{"compound": "Si7C", "space_group": "R3", "method": "r2SCAN", "average volume per atom [Å³ per atom]": 15.9}
{"compound": "LiCa3MgB3N6", "space_group": "R-3m", "method": "PBEsol", "average volume per atom [Å³ per atom]": 11.8}
{"compound": "Ag3NbTe3S", "space_group": "R3m", "method": "PBEsol", "average volume per atom [Å³ per atom]": 29.5}
{"compound": "ellisite (Tl3AsS3)", "space_group": "R3m", "method": "PET-OMAD-S (machine-learned potential)", "average volume per atom [Å³ per atom]": 25.5, "expt.": "volume 26.41 Å³/atom (diffraction)"}
{"compound": "AgCuAl", "space_group": "Imm2", "method": "PET-OMat-S (machine-learned potential)", "average volume per atom [Å³ per atom]": 14.7}
{"compound": "VGeO4", "space_group": "Cmmm", "method": "PBEsol", "average volume per atom [Å³ per atom]": 9.7}
{"compound": "monoclinic LaTaO4", "space_group": "P21/c", "method": "LDA", "average volume per atom [Å³ per atom]": 13.1, "expt.": "volume 13.59 Å³/atom (diffraction)"}
{"compound": "AlIn3P2Sb2", "space_group": "Fmm2", "method": "PBEsol", "average volume per atom [Å³ per atom]": 28.3}
{"compound": "ordered Sn0.0625Ge0.0625Si0.875", "space_group": "Cm", "method": "PBEsol", "average volume per atom [Å³ per atom]": 20.9}
{"compound": "LiInSe2", "space_group": "Pna2_1", "method": "PBE", "average volume per atom [Å³ per atom]": 27.1}
{"compound": "ordered Zr0.5Ti0.5O2", "space_group": "I-4m2", "method": "LDA", "average volume per atom [Å³ per atom]": 12.5}
{"compound": "Li9P2N", "space_group": "R-3m", "method": "PBEsol", "average volume per atom [Å³ per atom]": 16.3}
{"compound": "Si3C2Ge", "space_group": "Imm2", "method": "PBEsol", "average volume per atom [Å³ per atom]": 13.0}
{"compound": "3C-GaP", "method": "r2SCAN", "average volume per atom [Å³ per atom]": 20.2, "expt.": "volume 20.24 Å³/atom (diffraction)"}
{"compound": "AlN", "space_group": "F-43m", "method": "r2SCAN", "average volume per atom [Å³ per atom]": 10.4, "expt.": "AlN (P63mc): volume 10.43 Å³/atom (diffraction)"}
{"compound": "φ-AgIn2", "space_group": "I4/mcm", "method": "PBE", "average volume per atom [Å³ per atom]": 23.4, "expt.": "volume 22.17 Å³/atom (diffraction)"}
{"compound": "ordered Ta0.5Nb1.5Mo", "space_group": "P-3m1", "method": "SevenNet-0 (machine-learned potential)", "average volume per atom [Å³ per atom]": 17.4}
{"compound": "ordered InSe0.5S0.5", "space_group": "P-3m1", "method": "SevenNet-0+D3(BJ) (machine-learned potential)", "average volume per atom [Å³ per atom]": 28.0}
{"compound": "C54 TiSi2", "space_group": "Fddd", "method": "MACE-MPA-0 (machine-learned potential)", "average volume per atom [Å³ per atom]": 14.0, "expt.": "volume 14.14 Å³/atom (diffraction)"}
{"compound": "LaNi2Pt3", "space_group": "Cmmm", "method": "PBE", "average volume per atom [Å³ per atom]": 17.3}
{"compound": "Mg2Zn2Si4P5N3", "space_group": "P1", "method": "PBE", "average volume per atom [Å³ per atom]": 16.2}
{"compound": "Fe2PtPd", "space_group": "Pmmm", "method": "PBEsol", "average volume per atom [Å³ per atom]": 13.3}
{"compound": "PtAu", "space_group": "P-6m2", "method": "r2SCAN", "average volume per atom [Å³ per atom]": 16.4}
{"compound": "rock-salt ThN", "space_group": "Fm-3m", "method": "PBEsol", "average volume per atom [Å³ per atom]": 16.8, "expt.": "volume 17.07 Å³/atom (diffraction)"}
{"compound": "Ta2O5", "space_group": "Pmmn", "method": "PET-OMAD-S (machine-learned potential)", "average volume per atom [Å³ per atom]": 13.8, "expt.": "Ta2O5 (Pmmm): volume 12.73 Å³/atom (diffraction)"}
{"compound": "beta-brass (CuZn)", "space_group": "Pm-3m", "method": "optB88-vdW", "average volume per atom [Å³ per atom]": 12.9, "expt.": "volume 12.77 Å³/atom (diffraction)"}
{"compound": "fcc Al", "method": "EAM (force field)", "average volume per atom [Å³ per atom]": 16.6, "expt.": "volume 16.41 Å³/atom (diffraction)"}
{"compound": "Ba2Sn", "space_group": "Pnma", "method": "PBE", "average volume per atom [Å³ per atom]": 44.8}
{"compound": "Mg3S2Se", "space_group": "P31m", "method": "PET-MAD-S 1.6 (machine-learned potential)", "average volume per atom [Å³ per atom]": 23.9}
{"compound": "Pb3SeTe2", "space_group": "P-3m1", "method": "PET-OMat-S (machine-learned potential)", "average volume per atom [Å³ per atom]": 33.5}
{"compound": "ordered Ga0.5Al0.5N", "space_group": "P3m1", "method": "PBEsol", "average volume per atom [Å³ per atom]": 10.9}
{"compound": "TaOs2Al", "space_group": "Fm-3m", "method": "PBEsol", "average volume per atom [Å³ per atom]": 14.7}